Experimentally, BiNbO4 (P-1) has a volume of 13.55 Å³/atom (diffraction). beta-BiNbO4 was studied in MACE-MPA-0+D3(BJ) (machine-learned potential), where its average volume per atom equals 13.8 A^3/atom.